optB88-vdW gives FeSe (P4/nmm) (under uniaxial strain of -1.5% in the [110] direction) (remark: doubtful; without LO-TO splitting) an ω_max(Γ) of 355 cm^-1. GGA-PBEsol predicts that Ni3PtCo3W (P-4m2) (under uniaxial strain of -1% in the [110] direction) has an average volume per atom of 11.4 Å3/atom. In the lab, Ta2O5 (Amm2) shows a band gap of 4.0 eV (powder, diffuse reflectance). HSE06@PBE gives Ta2O5 (Pbam) a theoretical minimum direct band gap of 4.830 eV. PBE+U predicts that CoScBaF7 (C2/c) has a maximum local spin moment of 2.780 μB. GGA-PBEsol gives CoMnSc12Te4 (P-62m) (under an applied pressure of 4 GPa) a lattice parameter a of 7.518 Å, a c-axis lattice parameter of 7.351 Å, a calculated density of 5.370 g cm⁻³, a mean nearest-neighbour distance of 2.761 Å, a distance from cobalt to the closest atom in its first coordination shell of 2.552 Å and a longest center-to-vertex distance in the Co coordination polyhedron of 2.552 Å. SCAN gives Al3TiN4 (Pm-3m) a near-Fermi-level density of states (DOS, window half-width ≈ 0.2 eV) of 0.172 states/eV per atom. CHGNet 0.3.0 (machine-learned potential) gives In2NAs (P3m1) (remark: doubtful: it relaxed to a cell whose proportions differ from the given one's by over 8%) an average volume per atom of 21.6 Å3/atom. GGA-PBEsol gives ordered Ta1.5Nb0.5O5 (Pm) a theoretical band gap Eg of 1.73 eV. LDA gives CuAu-type In0.5Ga0.5As a frequency of the lowest Γ-point optical mode (negative values denote imaginary frequencies) of 55.88 cm^-1. GGA-PBEsol predicts that NiPdGe2 (Pmn21) (sheared by +3.6% between the [100] and [001] axes) has a near-Fermi-level density of states (DOS, window half-width ≈ 0.2 eV) of 0.314 states/eV per atom, an energy difference ΔE with respect to the unstrained lattice of 4.096 meV per atom and a shear stress τ of 2.525 GPa. GGA-PBEsol gives Mg2NaKAs2 (P4mm) (+3% biaxial strain parallel to (100)) an average in-plane normal stress (+ tensile, − compressive) of 1.841 GPa. Experimentally, TiOCl (Pmmn) has a volume of 17.14 Å³/atom (diffraction). LDA predicts that TiOCl (Pmmn) has an average volume per atom of 15.2 Å3/atom. r²SCAN gives Zn5CdTe6 (P3m1) an average volume per atom of 29.6 Å3/atom. r²SCAN gives ordered Si3.5Ge0.5C3 (Cm) a distance from silicon to the closest atom in its first coordination shell of 1.846 Å and a longest center-to-vertex distance in the Si coordination polyhedron of 2.247 Å. As measured, ReO3 (Pm-3m) has a volume of 13.02 Å³/atom (diffraction). r²SCAN predicts that cubic ReO3 (relaxed from Im-3) has an average volume per atom of 13.1 Å3/atom. vdW-DF-cx gives AlInO3 (R-3c) a conduction-band effective mass of 0.28 m_e. PBE+U gives VCa2SeO6 (I4/m) a heat of formation of -2.39 eV/atom. WC predicts that Os2FeSn (Fm-3m) has a magnetic moment of 0.95 μB/atom. GGA-PBE gives ordered Zr0.75Ti0.25O2 (Amm2) a heat of formation of -3.26 eV/atom. PET-OMAD-S (machine-learned potential) gives TiPt2Si (Pmc21) a compression modulus of 185 GPa. GGA-PBE predicts that Zn2HgCdTe4 (Cm) has a conduction-band effective mass of 0.03 m_e. HSE gives In3As2Sb (Imm2) (remark: doubtful: the step to a band edge, which was taken from another method's bands, may not hold here) a theoretical band gap Eg of 0.00 eV. Experimentally, Ag (Fm-3m) has a volume of 16.87 Å³/atom (diffraction). GGA-PBEsol predicts that Ag (Im-3m) has an average volume per atom of 16.8 Å3/atom. GGA-PBE gives ZrTi3Si4 (Pmmm) (remark: doubtful: it includes the strain energy of another functional's geometry) a heat of formation of -0.52 eV/atom.